Calculations on InGaAsBi (space group Pmm2) with DFT-PBE yield an arithmetic mean of the Voigt and Reuss shear moduli of 19.41 GPa and a VRH-averaged elastic modulus E of 50.26 GPa.
With GFN1-xTB (tight binding), we obtain for Pb4ZnSe5 (space group I4/mmm) an arithmetic mean of the Voigt and Reuss shear moduli of 29.74 GPa, a VRH-averaged elastic modulus E of 78.87 GPa, an elastic stiffness constant C11 of 134.9 GPa, an elastic stiffness constant C12 of 98.59 GPa, an elastic stiffness constant C13 of 27.07 GPa and an elastic stiffness constant C33 of 123.7 GPa.
With DFT-PBE, we obtain for SrC2-II an arithmetic mean of the Voigt and Reuss shear moduli of 12.08 GPa and a VRH-averaged elastic modulus E of 33.25 GPa.
With PET-OMat-S (machine-learned potential), we obtain for HfTa2Si6 (space group C222) an arithmetic mean of the Voigt and Reuss shear moduli of 114.1 GPa, a VRH-averaged elastic modulus E of 278.6 GPa, a VRH Poisson's ratio of 0.221, a v_L (polycrystal) of 6.083 km/s, an isotropic aggregate V_S of 3.639 km/s and a Debye temperature from elastic constants of 484.1 K.
With MACE-MPA-0 (machine-learned potential), we obtain for Au3AgSn4 (space group Pmma) an arithmetic mean of the Voigt and Reuss shear moduli of 13.20 GPa, a VRH-averaged elastic modulus E of 37.14 GPa, a VRH Poisson's ratio of 0.406, a v_L (polycrystal) of 2.869 km/s, an isotropic aggregate V_S of 1.139 km/s and a Debye temperature from elastic constants of 133.3 K.
With DFT-PBEsol, we obtain for HT-LiCoO2 an arithmetic mean of the Voigt and Reuss shear moduli of 90.22 GPa, a VRH-averaged elastic modulus E of 227.4 GPa, an elastic stiffness constant C11 of 367.1 GPa, an elastic stiffness constant C12 of 112.2 GPa and an elastic stiffness constant C13 of 73.16 GPa. As measured, it has a shear modulus of 80 GPa (pulse-echo ultrasound) and a Young's modulus of 198 GPa (pulse-echo ultrasound).
Calculations on Al4Ga2PNAs4 (space group C222) with GFN1-xTB (tight binding) yield an arithmetic mean of the Voigt and Reuss shear moduli of 31.00 GPa and a VRH-averaged elastic modulus E of 80.59 GPa.
Calculations on Cd2Hg2S3Se (space group P3m1) with DFT (LDA) yield an arithmetic mean of the Voigt and Reuss shear moduli of 13.56 GPa, a VRH-averaged elastic modulus E of 38.10 GPa, an elastic stiffness constant C11 of 87.04 GPa, an elastic stiffness constant C12 of 60.91 GPa, an elastic stiffness constant C13 of 51.71 GPa and an elastic stiffness constant C33 of 96.09 GPa.
With PET-OMAD-S (machine-learned potential), we obtain for Hg4ZnTe5 (space group I-4m2) an arithmetic mean of the Voigt and Reuss shear moduli of 13.67 GPa, a VRH-averaged elastic modulus E of 36.98 GPa, an elastic stiffness constant C11 of 64.22 GPa, an elastic stiffness constant C12 of 24.46 GPa, an elastic stiffness constant C13 of 36.47 GPa and an elastic stiffness constant C33 of 54.58 GPa.
With SevenNet-0 (machine-learned potential), we obtain for Sb2FeAlO6 (space group C2/m) an arithmetic mean of the Voigt and Reuss shear moduli of 60.20 GPa, a VRH-averaged elastic modulus E of 156.5 GPa, a VRH Poisson's ratio of 0.300, a v_L (polycrystal) of 5.987 km/s, an isotropic aggregate V_S of 3.201 km/s and a Debye temperature from elastic constants of 465.8 K.
Calculations on Zn2SnGeO6 (space group R3) with rigid-ion Morse (force field) yield an arithmetic mean of the Voigt and Reuss shear moduli of 108.8 GPa, a VRH-averaged elastic modulus E of 278.4 GPa, an elastic stiffness constant C11 of 362.1 GPa, an elastic stiffness constant C12 of 133.1 GPa, an elastic stiffness constant C13 of 133.6 GPa and an elastic stiffness constant C33 of 363.8 GPa.
Calculations on wurtzite CdSe (space group P63mc) with DFT-PBE yield an arithmetic mean of the Voigt and Reuss shear moduli of 14.62 GPa, a VRH-averaged elastic modulus E of 39.58 GPa, an elastic stiffness constant C11 of 65.86 GPa, an elastic stiffness constant C12 of 37.86 GPa and an elastic stiffness constant C13 of 31.25 GPa. When CdSe (P63mc) is measured, the shear modulus is 15 GPa (polycrystal, 298 K), the Young's modulus is 50 GPa, the C11 is 74.1 GPa, the C12 is 46.09 GPa (single crystal, 300 K) and the C13 is 38.9 GPa (hexagonal, single crystal, 298 K).